Calculated properties

According to HSE06+D3(BJ), HfPt2S8Zr (C2/m, no. 12) has a calculated band gap of 0.86 eV.

According to r2SCAN+rVV10, MnS4Sn (P2/m, no. 10) has a calculated band gap of 0.00 eV.

According to vdW-DF-cx, Ag2Au2CaSr (C2/m, no. 12) has a calculated band gap of 0.00 eV.

At the HSE06 hybrid DFT level, CGaMo2 MAX phase (P63/mmc, no. 194) shows a calculated band gap of 0.00 eV. In the lab, CGaMo2 (P63/mmc) shows a band gap of 0 eV (a metal, no gap).